Computed values

Q: What does r2SCAN+U give for kröhnkite-type Na₂Mn(SO₄)₂·2H₂O?
A: The maximum atomic magnetic moment μ_max is 4.27 Bohr magnetons, the magnetisation μ0M is 0.00 T and the energy of the lowest non-ferromagnetic order relative to the ferromagnetic state is -2 meV per magnetic atom.

Q: What does r²SCAN give for the Co-Rh-Zn-Al compound Co₃Rh₄ZnAl₄ (space group P4/mmm, No. 123) (remark: the magnetic order is undecided)?
A: The maximum atomic magnetic moment μ_max is 2.21 Bohr magnetons, the magnetisation μ0M is 0.00 T, the absolute value of the spin polarization at EF is 0.00 % and the energy of the lowest non-ferromagnetic order relative to the ferromagnetic state is -1 meV per magnetic atom.

Q: What does r²SCAN give for copper magnesium molybdenum nitride (CuMgMo₂N₃) (space group P6̄m2, No. 187) (remark: the magnetic order is undecided)?
A: The maximum atomic magnetic moment μ_max is 0.19 Bohr magnetons, the magnetisation μ0M is 0.08 T, the absolute value of the spin polarization at EF is 42 % and the energy of the lowest non-ferromagnetic order relative to the ferromagnetic state is 0.0 meV per magnetic atom.

Task: estimate the r2SCAN+rVV10 result for molybdenum cobalt arsenide (Mo₂CoAs₃) (space group P6̄m2, No. 187) (remark: the magnetic order is undecided).
Answer: maximum atomic magnetic moment μ_max 0.24 Bohr magnetons, magnetisation μ0M 0.00 T, absolute value of the spin polarization at EF 0.00 % and energy of the lowest non-ferromagnetic order relative to the ferromagnetic state -1 meV per magnetic atom

Task: estimate the r²SCAN result for titanium ruthenium oxide (TiRu₂O₆) (space group C2/m, No. 12).
Answer: maximum atomic magnetic moment μ_max 0.72 Bohr magnetons, magnetisation μ0M 0.00 T, absolute value of the spin polarization at EF 0.00 % and energy of the lowest non-ferromagnetic order relative to the ferromagnetic state -19 meV per magnetic atom

Task: estimate the r2SCAN+rVV10 result for bismuth ruthenium tantalum oxide (BiRuTaO₇) (space group Imma, No. 74) (remark: the magnetic order is undecided).
Answer: maximum atomic magnetic moment μ_max 0.17 Bohr magnetons, magnetisation μ0M 0.03 T, absolute value of the spin polarization at EF 32 % and energy of the lowest non-ferromagnetic order relative to the ferromagnetic state 2 meV per magnetic atom

When KFeO2 (Pbca) is measured, the ordered moment is 3.91 μB (for Fe, neutron powder diffraction).
Task: estimate the r²SCAN result for KFeO2 (space group Fdd2).
Answer: maximum atomic magnetic moment μ_max 3.58 Bohr magnetons, magnetisation μ0M 0.00 T and energy of the lowest non-ferromagnetic order relative to the ferromagnetic state -253 meV per magnetic atom

Task: estimate the r2SCAN+rVV10 result for GeV₃OS₄ (space group P1̄, No. 2).
Answer: maximum atomic magnetic moment μ_max 1.79 Bohr magnetons, magnetisation μ0M 0.14 T, absolute value of the spin polarization at EF 20 % and energy of the lowest non-ferromagnetic order relative to the ferromagnetic state -72 meV per magnetic atom

Task: estimate the r²SCAN result for copper ruthenium oxide (Cu₂RuO₄) (space group Imma, No. 74).
Answer: maximum atomic magnetic moment μ_max 1.28 Bohr magnetons, magnetisation μ0M 0.31 T and absolute value of the spin polarization at EF 100 %

Q: What does r2SCAN+rVV10 give for Zn2InCrS5 (space group Pm) (remark: the magnetic order is undecided)?
A: The maximum atomic magnetic moment μ_max is 2.87 Bohr magnetons, the magnetisation μ0M is 0.19 T and the energy of the lowest non-ferromagnetic order relative to the ferromagnetic state is 0.0 meV per magnetic atom.

Q: What does r2SCAN+U give for ordered W₀.₅Mo₀.₅O₂ (space group Pmc2₁, No. 26)?
A: The maximum atomic magnetic moment μ_max is 1.73 Bohr magnetons, the magnetisation μ0M is 0.60 T and the energy of the lowest non-ferromagnetic order relative to the ferromagnetic state is 7 meV per magnetic atom.

Task: estimate the r2SCAN+rVV10 result for Cr₂Se₂S (space group C2/c, No. 15) (remark: the magnetic order is undecided).
Answer: maximum atomic magnetic moment μ_max 2.74 Bohr magnetons, magnetisation μ0M 0.00 T and energy of the lowest non-ferromagnetic order relative to the ferromagnetic state -1 meV per magnetic atom